Simulation summary

Task: estimate the r²SCAN+U result for Co3Ca5Si4O16 (P-1).
Answer: Curie–Weiss temperature 4.7 K

Task: estimate the GW (G₀W₀@r²SCAN) result for VTi2O6 (P42/mnm).
Answer: calculated bandgap 1.53 eV

Task: estimate the r2SCAN meta-GGA result for Mn2Y2C3 (C2/m).
Answer: avg. Bader vol. (Y) 13.9 Å³, avg. Bader vol. (Mn) 10.1 Å³ and avg. Bader vol. (C) 13.9 Å³

Task: estimate the r²SCAN+U result for Nd2CoS2O14Te2 (P-1).
Answer: per-atom electron population of the occupied Te(5p) states 1.9, Te 5p-band center vs. VBM (occupied states) -4.41 eV, per-atom electron population of the occupied S(3p) states 1.2, S 3p-band center vs. VBM (occupied states) -7.09 eV, per-atom electron population of the occupied O(2p) states 4.9 and O 2p-band center vs. VBM (occupied states) -3.35 eV

Q: What does r²SCAN+U give for CaCo3O13P3 (P21/m)?
A: The net spin moment is 0.00 μB per atom.

Task: estimate the r2SCAN meta-GGA result for CaLa2Cu6 (P6/mmm).
Answer: rigidity modulus 16.4 GPa, tensile modulus 45.5 GPa, Poisson's coefficient ν 0.39, theoretical density 6.36 g/cm3, hydrostatic bulk modulus 64.1 GPa and Ranganathan–Ostoja-Starzewski anisotropy index 0.28

Task: estimate the r2SCAN meta-GGA result for Rh8ScY3 (R3m).
Answer: L* value 85, a* 5, b* -2 and colour coordinate C* (CIELAB) 5

Task: estimate the HSE06 hybrid DFT result for Ag2Al2Se3S (C2).
Answer: calculated bandgap 2.50 eV

Q: What does r²SCAN+SOC give for SrYAuTe3 (Pnma)?
A: The r2SCAN+SOC band gap is 0.82 eV.

Q: What does r2SCAN meta-GGA give for Ti6O2N (P-31m)?
A: The rigidity modulus is 102 GPa, the tensile modulus is 263 GPa, the Poisson's coefficient ν is 0.28, the theoretical density is 5.08 g/cm3, the hydrostatic bulk modulus is 204 GPa and the Ranganathan–Ostoja-Starzewski anisotropy index is 0.33.

Task: estimate the r2SCAN meta-GGA result for ordered Zr0.5Ti0.5O2 (P2/c).
Answer: calculated bandgap 3.49 eV
Experimentally, Zr0.5Ti0.5O2 (alloy, Pbcn) has a band gap of 3.65 eV (diffuse reflectance at room temperature).

Q: What does r2SCAN meta-GGA give for CuInS2 (copper indium sulfide) (R3m)?
A: The reflectivity at 450 nm is 26 %, the reflectivity at 550 nm is 25 %, the reflectivity at 633 nm is 26 % and the reflectivity at 650 nm is 26 %.